Simulation summary

Ca2MgGa7 [P-4m2] was studied in PET-OMat-S (machine-learned potential), where its C44 equals 15.98 GPa, its maximum zone-centre phonon frequency ω$_{max}$ of the modelled cell equals 253.3 cm-1, its Poisson's ratio (Voigt–Reuss–Hill average) equals 0.317, its polycrystalline longitudinal sound velocity equals 3.993 km/s, its speed of sound (shear waves, polycrystal) equals 2.067 km/s and its Debye temperature from elastic constants equals 249.2 K.
Within HISS, MgCdY$_6$Al$_4$ [#123] ((2+2) SL) is found to have a computed band-gap energy of 0.0 eV.
Within r2SCAN+SOC, Hf$_2$Ru$_2$SiGe [#187] ((2+2) SL) is found to have a heat of formation of -0.7 eV atom⁻¹.
Within PBEsol, Mn$_2$Co$_4$SiGe [#129] ((2+2) SL) is found to have a crystallographic density D$_x$ of 8.410 g/cm³, a ⟨d$_{NN}$⟩ of 2.418 Å, an a of 3.962 Å, a unit cell dimension c of 11.23 Å, a mean interatomic distance between silicon and its 8 nearest neighbouring atoms of 2.409 Å and a mean interatomic distance between germanium and its 8 nearest neighbouring atoms of 2.447 Å.
Nb$_2$Co$_2$Ga [#127] was studied in N12 (remark: doubtful: it includes the strain energy of another functional's geometry), where its heat of formation equals -0.3 eV atom⁻¹.
Within r2SCAN, MoWV$_8$ [#85] ((2+2) SL) is found to have a volume of 14 A^3/atom.
Sc$_2$InAlN$_4$ [#6] was studied in DD-r2SCANH, where its median photon energy of the optical transitions equals 7.552 eV.
Ag$_2$Sb$_2$TeSe [#26] ((1+1) SL) was studied in LDA, where its density of electronic states g(E) within roughly 0.4 eV on either side of the Fermi level equals 0.136 states/eV per atom.
Within HSE06, Ca2MoSeO8 [I-4] (1 + 1 superlattice) is found to have a volume of 13 A^3/atom.
rock-salt InSb [Fm-3m] was studied in TPSS, where its computed band-gap energy equals 0.0 eV. As measured, InSb (zincblende, F-43m) has a band gap of 0.18 eV (298 K).
Fe$_3$AlSiGe [#51] ((2+2) SL) was studied in TASK, where its computed band-gap energy equals 0.0 eV.
Mg2RuCu [P4/mmm] was studied in rMS-RPBEl, where its density of electronic states g(E) within roughly 0.4 eV on either side of the Fermi level equals 0.465 states/eV per atom.
Within PET-MAD-S 1.6 (machine-learned potential), Ti$_3$Pt [#221] is found to have a volume of 16 A^3/atom. In the lab, Ti3Pt (Pm-3n) shows a volume of 15.91 Å³/atom (diffraction).
Within HSE06, Sc$_2$NiRuGa$_2$ [#51] ((1+1) SL) is found to have a computed band-gap energy of 0.0 eV.
LiTaO2 [P63/mmc] was studied in HSE06, where its volume equals 9 A^3/atom.
Within HSE06, HfSnTe4 [P3m1] (1 + 1 superlattice) (remark: doubtful: it includes the strain energy of another functional's geometry) is found to have a heat of formation of -0.5 eV atom⁻¹.
A sheet of NbS2H (two layers, turned 180°, S over S) was studied in HSE06+D3, where its computed lowest direct bandgap equals 3.262 eV and its adhesion energy between the two layers equals 0.236 J/m2.
D022 NbAl$_3$ was studied in r2SCAN, where its crystallographic density D$_x$ equals 4.593 g/cm³, its ⟨d$_{NN}$⟩ equals 2.708 Å, its a equals 3.830 Å, its unit cell dimension c equals 8.569 Å and its mean interatomic distance between niobium and its 12 nearest neighbouring atoms equals 2.818 Å. Measurements on it find a = 3.845, c = 8.601 Å (D0_22). Measurements on NbAl3 (DO22, I4/mmm) find a density of 4.5 g/cm³ (approximate).
Within optB86b-vdW, zinc blende CoN is found to have a density of electronic states g(E) within roughly 0.4 eV on either side of the Fermi level of 0.722 states/eV per atom.
A freestanding sheet of SrH$_2$S$_2$ (2L, θ = 180°, H atop S) was studied in HSE12s, where its computed lowest direct bandgap equals 4.871 eV.
Within MS2, CdInSbSe [#160] (remark: doubtful: it includes the strain energy of another functional's geometry) is found to have a heat of formation of -0.3 eV atom⁻¹.
BaLiAs [Cmcm] was studied in PBEsol, where its heat of formation equals -0.8 eV atom⁻¹.
Sc$_2$NiPd [#123] ((1+1) SL) was studied in SevenNet-l3i5 (machine-learned potential), where its Voigt–Reuss–Hill shear modulus equals 21.33 GPa, its E$_{VRH}$ equals 59.85 GPa, its Poisson's ratio (Voigt–Reuss–Hill average) equals 0.403, its polycrystalline longitudinal sound velocity equals 4.610 km/s, its speed of sound (shear waves, polycrystal) equals 1.858 km/s and its Debye temperature from elastic constants equals 243.0 K.
Mg2Cd4S4TeSe [Cm] was studied in PBEsol, where its CBM effective mass equals 0.12 mₑ.